formula & symmetry & functional & result & observed \\
\hline
HfTi₃OsIr₃Sb₄ & R3m & r2SCAN meta-GGA & magnetization M 0.00 μ_B/atom & - \\
Li₂Hf₆CON₆ & Fm-3m & r2SCAN, for the best-conducting or the mean polarisation & energy ħω_pl of the lowest plasma resonance (highest-conductivity or mean polarisation) 1.77 eV & - \\
Y₈AuP₃S₄ & R-3m & r2SCAN meta-GGA & rigidity modulus 52 GPa; tensile modulus 129 GPa & - \\
Lu2O3 & Pbcn & r2SCAN meta-GGA & V/N 13.2 Å³/atom & Lu2O3 (I213): volume = 14.02 Å³/atom (diffraction) \\